Calculated properties

At the SevenNet-0 (machine-learned potential) level, CsCuC<sub>2</sub> (P4/mmm, tetragonal) shows an average volume per atom of 29 Å³/atom.
According to DFT (PBEsol), Sc2RuAlO6 (R-3) has an average volume per atom of 10 Å³/atom.
At the rev-vdW-DF2 level, Sn3HfS3Se5 (P3m1) (-1% biaxial strain in the (0001) plane) shows an average volume per atom of 25 Å³/atom.
At the r2SCAN meta-GGA level, ZrS (P4/nmm, tetragonal) (-2% axial strain in the [100] direction) shows an average volume per atom of 18 Å³/atom. Experimentally, unstrained ZrS (P4/nmm) has a volume of 19.88 Å³/atom (diffraction).
According to PET-OMat-S (machine-learned potential), BaCa<sub>4</sub>Te<sub>3</sub>Se<sub>2</sub> (Cm, monoclinic) (under biaxial strain of +2.4% in the (010) plane) has an average volume per atom of 33 Å³/atom.
At the DFT (PBEsol) level, Sc<sub>6</sub>IrCo (I4/mmm, tetragonal) shows an average volume per atom of 20 Å³/atom.
At the PET-OMat-S (machine-learned potential) level, YNi<sub>2</sub>Cd (P6<sub>3</sub>/mmc, hexagonal) shows an average volume per atom of 18 Å³/atom.
At the DFT (PBEsol) level, Ag<sub>12</sub>AuSb<sub>3</sub> (Fmm2, orthorhombic) shows an average volume per atom of 18 Å³/atom.
At the rVV10 level, YbCl<sub>2</sub> (P-3m1, trigonal) shows an average volume per atom of 27 Å³/atom. When YbCl2 (Pbca) is measured, the volume is 25.61 Å³/atom (diffraction).
According to r2SCAN+rVV10, Ti<sub>2</sub>SnS<sub>3</sub>Se<sub>3</sub> (P3m1, trigonal) (-1.5% axial strain in the [1-100] direction) has an average volume per atom of 22 Å³/atom.
At the MACE-MPA-0 (machine-learned potential) level, MnZnCr<sub>3</sub>AlSe<sub>8</sub> (R3m, rhombohedral) shows an average volume per atom of 22 Å³/atom.
According to SevenNet-l3i5 (machine-learned potential), Ba<sub>2</sub>SrY<sub>3</sub>Ag<sub>3</sub>Sn<sub>3</sub> (Imm2, orthorhombic) (under biaxial strain of +1% in the (100) plane) has an average volume per atom of 30 Å³/atom.